RbLiTe in P-6m2 | revPBE0 | calculated band gap 3.66 eV
B1 strontium selenide, -3.6% biaxial strain in the (001) plane | PET-MAD-S 1.6 (machine-learned potential) | volume 28.9 A^3/atom; vs expt.: unstrained SrSe (Fm-3m): volume 30.23 Å³/atom (diffraction)
Ba2ScAsS6 in Fm-3m | vdW-DF2 | volume 26.8 A^3/atom
InAl2BN4 in P-42m, at 2.5 GPa | HLE17 | calculated band gap 2.52 eV
SrH2PbO2BrCl in Cm, +3% uniaxial strain along [100], other dimensions held | PET-OMat-S (machine-learned potential) | energy relative to the unstrained structure 1.761 meV per atom | tension-positive uniaxial stress 0.864 GPa
Ba3Zr2PbO9 in P-3m1, -0.75% biaxial strain in the (0001) plane | hybrid DFT (HSE06) | calculated lowest direct bandgap 4.795 eV
D022 VPt3 | DFT (r2SCAN) | formation energy per atom -0.51 eV per atom; vs expt.: formation enthalpy -110 kJ/mol, or -0.284 eV/atom (direct synthesis calorimetry at 1473 K)
sulfur in Cmme, at 1 GPa | HSE06+D3 | calculated lowest direct bandgap 1.707 eV